{"compound": "strontium nitride chloride (Sr2NCl)", "space_group": "R-3m", "method": "r2SCAN", "slope of E_g versus pressure [meV/GPa]": -43.1, "theoretical V(dE_g/dV) [eV]": 2.28, "theoretical derivative of the smallest direct gap with respect to ln V [eV]": 2.28, "bulk modulus (K) [GPa]": 53.0}
{"compound": "bismuth oxytelluride (Bi2O2Te)", "space_group": "I4/mmm", "method": "r2SCAN", "slope of E_g versus pressure [meV/GPa]": 35.8, "theoretical V(dE_g/dV) [eV]": -2.77, "theoretical derivative of the smallest direct gap with respect to ln V [eV]": -3.94, "bulk modulus (K) [GPa]": 77.6}
{"compound": "Sr2ZnBi2", "space_group": "Cmc2_1", "method": "r2SCAN+rVV10", "slope of E_g versus pressure [meV/GPa]": 79.4, "theoretical V(dE_g/dV) [eV]": -2.45, "theoretical derivative of the smallest direct gap with respect to ln V [eV]": -2.45, "bulk modulus (K) [GPa]": 30.9}
{"compound": "FeInCrF6", "space_group": "C2", "method": "r2SCAN+U", "slope of E_g versus pressure [meV/GPa]": -5.5, "theoretical V(dE_g/dV) [eV]": 0.19, "logarithmic volume derivative of the magnetic moment": 0.01, "bulk modulus (K) [GPa]": 35.3}
{"compound": "SrBePF", "space_group": "P4/nmm", "method": "r2SCAN", "slope of E_g versus pressure [meV/GPa]": -11.5, "theoretical V(dE_g/dV) [eV]": 0.84, "theoretical derivative of the smallest direct gap with respect to ln V [eV]": 0.84, "bulk modulus (K) [GPa]": 73.3}
{"compound": "Cs3SbO4", "space_group": "Pnma", "method": "r2SCAN+rVV10", "slope of E_g versus pressure [meV/GPa]": 78.9, "theoretical V(dE_g/dV) [eV]": -2.48, "theoretical derivative of the smallest direct gap with respect to ln V [eV]": -2.48, "bulk modulus (K) [GPa]": 31.4}
{"compound": "dicalcium magnesium disilicate (Ca2MgSi2O7)", "space_group": "P-42_1m", "measured": "bulk modulus 99 GPa (powder, synchrotron X-ray diffraction below about 1.7 GPa)", "method": "r2SCAN", "slope of E_g versus pressure [meV/GPa]": 40.2, "theoretical V(dE_g/dV) [eV]": -3.89, "theoretical derivative of the smallest direct gap with respect to ln V [eV]": -3.87, "bulk modulus (K) [GPa]": 96.8}
{"compound": "MgPSe2S", "space_group": "C2/m", "method": "r2SCAN+rVV10", "slope of E_g versus pressure [meV/GPa]": -52.6, "theoretical V(dE_g/dV) [eV]": 1.26, "theoretical derivative of the smallest direct gap with respect to ln V [eV]": 1.22, "bulk modulus (K) [GPa]": 24.0}